First-principles data

Compound & Space group & Case & Method & Remark & Result & measured \\
\hline
A15 trivanadium silicide & Pm-3n & +1% biaxial strain in the (001) plane & r²SCAN & doubtful: the average over energy may be far from the value at the Fermi level itself, and can even change the other way & electronic density of states near the Fermi level (within about 0.2 eV) 1.309 states/eV per atom & - \\
tetragonal AgAu2 & I4/mmm & - & GGA-PBEsol & - & electronic density of states near the Fermi level (within about 0.2 eV) 0.308 states/eV per atom; average band velocity magnitude at E_F 10.97 10⁵ m/s & - \\
rhombohedral GeSn2C2 & R3m & - & rev-vdW-DF2 & - & electronic density of states near the Fermi level (within about 0.2 eV) 0.218 states/eV per atom & - \\
copper & - & - & LAK & - & electronic density of states near the Fermi level (within about 0.2 eV) 0.290 states/eV per atom; average band velocity magnitude at E_F 11.46 10⁵ m/s; arithmetic mean of the Voigt and Reuss shear moduli 53.70 GPa; isotropic Young's modulus in the Voigt–Reuss–Hill (VRH) scheme 143.1 GPa; elastic constant C11 171.7 GPa; elastic constant C12 127.8 GPa & shear modulus 45 GPa (291 K), Young's modulus 117 GPa (fcc), C11 168 GPa (single crystal, 300 K), C12 123 GPa (fcc, single crystal, 298 K) \\
face-centered cubic cobalt metal & - & - & r²SCAN & - & electronic density of states near the Fermi level (within about 0.2 eV) 0.647 states/eV per atom; average band velocity magnitude at E_F 5.381 10⁵ m/s; spin polarization near the Fermi level -61.14 %; largest single-site spin moment (m_max) 1.892 μB & Co (cubic close-packed (fcc), nanocrystalline, Fm-3m): ordered moment 1.8 μB (film, 21.6 nm, for Co, 300 K, SQUID magnetometry) \\
tetragonal SnCdS2 & P4/mmm & on the lattice of SnGeS2 & GGA-PBEsol & - & electronic density of states near the Fermi level (within about 0.2 eV) 0.190 states/eV per atom & - \\
MoP & P-6m2 & - & AM05 & - & electronic density of states near the Fermi level (within about 0.2 eV) 0.376 states/eV per atom; average band velocity magnitude at E_F 6.427 10⁵ m/s & - \\
monoclinic BaSrGa8 & C2/m & +2% uniaxial strain along [100] & SCAN & - & electronic density of states near the Fermi level (within about 0.2 eV) 0.236 states/eV per atom & - \\